- YFe2O4 (P2/m), Ga substituting for Fe, 1 in 8: HSE06 (remark: doubtful: the cells may differ in a second way, such as a distortion that only some of them made, so their differences needn't come from the stated change) calculated width of the largest electronic gap close to E_F 1.456 eV, calculated gap between the highest occupied and lowest unoccupied levels 1.456 eV, largest local magnetic moment (spin contribution) 4.036 μB
- Ga₄AlP₄As (I-4m2, #119), neutral antisite aluminum on the arsenic sublattice (Al_As), 50 atoms/cell: HSE06 calculated width of the largest electronic gap close to E_F 0.853 eV, calculated gap between the highest occupied and lowest unoccupied levels 0.532 eV, cell spin magnetic moment 2 μB, largest local magnetic moment (spin contribution) 0.282 μB
- CaF₂ (Fm-3m, #225), zinc on the calcium site (Zn_Ca), 1/8 substitution: DD-r2SCANH calculated width of the largest electronic gap close to E_F 12.13 eV, calculated gap between the highest occupied and lowest unoccupied levels 12.13 eV; vs measured: undoped CaF2 (Fm-3m): band gap 12.6 eV
- BaLu2O4 (Fd-3m), Hf substituting for Lu, 25% Hf: r2SCAN+rVV10 calculated width of the largest electronic gap close to E_F 3.288 eV, calculated gap between the highest occupied and lowest unoccupied levels 0.000 eV
- Mg3CdSn2O8 (Imm2), Cl substituting for O (next to 1 Cd, 2 Mg and 1 Sn), 1 in 16: HSE06 calculated width of the largest electronic gap close to E_F 2.903 eV, calculated gap between the highest occupied and lowest unoccupied levels 0.000 eV
- Rb₂Mn₃Se₄ (Ibam, #72), neutral antisite manganese on the rubidium sublattice (Mn_Rb), 36 atoms/cell: HSE06 (remark: not the ground state; doubtful: the moment doesn't fit the electron count, so bands are partly filled on this k-mesh) calculated width of the largest electronic gap close to E_F 1.805 eV, calculated gap between the highest occupied and lowest unoccupied levels 0.000 eV, cell spin magnetic moment 64.5 μB, largest local magnetic moment (spin contribution) 4.509 μB
- w-BN, platinum on the boron site (Pt_B), 1/24 substitution: r2SCAN calculated width of the largest electronic gap close to E_F 2.899 eV, calculated gap between the highest occupied and lowest unoccupied levels 0.000 eV; vs measured: undoped BN (hexagonal, P63/mmc): band gap 6.4 eV (approximate)
- InGa₅Al₂N₈ (P-42m, #111): HSEsol calculated width of the largest electronic gap close to E_F 3.032 eV, calculated gap between the highest occupied and lowest unoccupied levels 3.032 eV
- Ga₃AlP₂Sb₂ (Pmm2, #25): HSE06 calculated width of the largest electronic gap close to E_F 0.992 eV, calculated gap between the highest occupied and lowest unoccupied levels 0.992 eV
- CdIn₂SnO₆ (R3, #146), neutral oxygen vacancy (V_O) (site 1 of 2), 30 atoms/cell: r2SCAN calculated width of the largest electronic gap close to E_F 0.743 eV, calculated gap between the highest occupied and lowest unoccupied levels 0.743 eV
- ScInGaN₃ (C2, #5): WC calculated width of the largest electronic gap close to E_F 1.947 eV, calculated gap between the highest occupied and lowest unoccupied levels 1.947 eV
- wolframite-type ScNbO₄ (P2/c, #13), barium on the niobium site (Ba_Nb), 1/4 substitution: HSE06 calculated width of the largest electronic gap close to E_F 2.433 eV, calculated gap between the highest occupied and lowest unoccupied levels 0.675 eV, cell spin magnetic moment 3 μB, largest local magnetic moment (spin contribution) 0.655 μB; vs measured: undoped ScNbO4 (monoclinic wolframite-type, P2/c): band gap 4.8 eV (powder, UV-vis diffuse reflectance)
- Al₆P₃As₂Sb (Pm, #6), lead on the aluminum site (Pb_Al) (site 6 of 6), 1/12 substitution: HSE06 (remark: doubtful: a missing or small moment may come from starting with too little spin, or none) calculated width of the largest electronic gap close to E_F 0.341 eV, calculated gap between the highest occupied and lowest unoccupied levels 0.000 eV, cell spin magnetic moment 0.000 μB, largest local magnetic moment (spin contribution) 0.000 μB
- CdCrF6 (R-3), Bi substituting for Cd, 1 in 4: PBE0 (remark: doubtful) calculated width of the largest electronic gap close to E_F 1.465 eV
- Cs2LiCoC6N6 (Fm-3m), neutral Cs vacancy, 32-atom cell: TASK calculated width of the largest electronic gap close to E_F 4.151 eV, calculated gap between the highest occupied and lowest unoccupied levels 0.000 eV
- CuCd₂GaTe₄ (I-42m, #121), aluminum on the cadmium site (Al_Cd), 1/8 substitution: HSE06 calculated width of the largest electronic gap close to E_F 1.197 eV, calculated gap between the highest occupied and lowest unoccupied levels 0.000 eV
- LiBa2AlS4 (P21/m): r2SCAN-L calculated width of the largest electronic gap close to E_F 2.536 eV, calculated gap between the highest occupied and lowest unoccupied levels 2.536 eV
- ordered Mg₀.₇₅Hg₀.₂₅S (Pmn2₁, #31), arsenic on the sulfur site (As_S) (site 1 of 3), 1/16 substitution: r2SCAN0 (remark: doubtful: the cell isn't fully relaxed) calculated width of the largest electronic gap close to E_F 2.299 eV, calculated gap between the highest occupied and lowest unoccupied levels 2.299 eV, cell spin magnetic moment 1 μB, largest local magnetic moment (spin contribution) 0.435 μB
- CsPO₂H₂ (Pnma, #62), antimony on the phosphorus site (Sb_P), 1/8 substitution: r2SCAN+rVV10 calculated width of the largest electronic gap close to E_F 4.932 eV, calculated gap between the highest occupied and lowest unoccupied levels 4.932 eV
- ordered Cd₀.₄Zn₀.₆O (Imm2, #44): N12 calculated width of the largest electronic gap close to E_F 0.493 eV, calculated gap between the highest occupied and lowest unoccupied levels 0.493 eV; vs measured: Cd0.4Zn0.6O (alloy, wurtzite, P63mc): optical gap 2.95 eV (direct, electrodeposited polycrystalline film, optical transmission)
- Ba₂TaN₃ (C2/c, #15): r2SCAN calculated width of the largest electronic gap close to E_F 2.381 eV, calculated gap between the highest occupied and lowest unoccupied levels 2.381 eV
- BaNb₂O₆ (Pbam, #55): HISS calculated width of the largest electronic gap close to E_F 4.882 eV, calculated gap between the highest occupied and lowest unoccupied levels 4.882 eV; vs measured: BaNb2O6 (C2221): band gap 3.77 eV (powder, diffuse reflectance)
- Sr₂SnO₄ (P4₂/ncm, #138), silicon on the tin site (Si_Sn), 1/4 substitution: HISS calculated width of the largest electronic gap close to E_F 5.652 eV, calculated gap between the highest occupied and lowest unoccupied levels 5.652 eV; vs measured: undoped Sr2SnO4 (Cmce): optical gap 4.6 eV (roughly, at an unstated temperature, by optical absorption)
- MgO (Fm-3m), Co substituting for Mg, 1 in 27: r2SCAN (remark: doubtful: the run may have ended in a false, metastable or unconverged electronic or spin state) calculated width of the largest electronic gap close to E_F 2.818 eV, calculated gap between the highest occupied and lowest unoccupied levels 0.000 eV; vs measured: undoped MgO (Fm-3m): band gap 7.6 eV
- NaInGe2O6 (C2/c): HSE06 calculated width of the largest electronic gap close to E_F 4.398 eV, calculated gap between the highest occupied and lowest unoccupied levels 4.398 eV
- double perovskite Ca₂FeSbO₆, cobalt on the iron site (Co_Fe), 1/4 substitution: N12 (remark: not the ground state) calculated width of the largest electronic gap close to E_F 0.275 eV, calculated gap between the highest occupied and lowest unoccupied levels 0.275 eV
- GaAl₂AsSb₂ (Cm, #8), neutral antisite gallium on the arsenic sublattice (Ga_As), 36 atoms/cell: HSE06 calculated width of the largest electronic gap close to E_F 0.765 eV, calculated gap between the highest occupied and lowest unoccupied levels 0.000 eV
- 2H-WTe₂, germanium on the tellurium site (Ge_Te), 1/16 substitution: DD-RSH-CAM calculated width of the largest electronic gap close to E_F 0.696 eV, calculated gap between the highest occupied and lowest unoccupied levels 0.696 eV; vs measured: WTe2 (1T'): band gap 0.06 eV (monolayer, film, epitaxial, approximate, spin-orbit gap, STS and ARPES)
- Ti₂Pd₂InSb (Fdd2, #43): HISS calculated width of the largest electronic gap close to E_F 0.651 eV, calculated gap between the highest occupied and lowest unoccupied levels 0.651 eV
- gamma-Mg₂SiO₄, bismuth on the magnesium site (Bi_Mg), doped with 6.25% bismuth: HSE06 calculated width of the largest electronic gap close to E_F 2.558 eV, calculated gap between the highest occupied and lowest unoccupied levels 1.740 eV, cell spin magnetic moment 1 μB, largest local magnetic moment (spin contribution) 0.166 μB; vs measured: undoped Mg2SiO4 (forsterite, Pnma): band gap 8.7 eV (300 K, normal-incidence specular reflectance)
- RuGaF₆ (R-3, #148), neutral lithium at an interstitial site (Liᵢ), 32 atoms/cell: HSE06 (remark: doubtful) calculated width of the largest electronic gap close to E_F 1.334 eV
- Ba2MnO3 (C2/c), S substituting for O (site 2 of 4), 1 in 12: HISS (remark: not the ground state) calculated width of the largest electronic gap close to E_F 3.495 eV, calculated gap between the highest occupied and lowest unoccupied levels 3.495 eV, cell spin magnetic moment 20 μB, largest local magnetic moment (spin contribution) 4.226 μB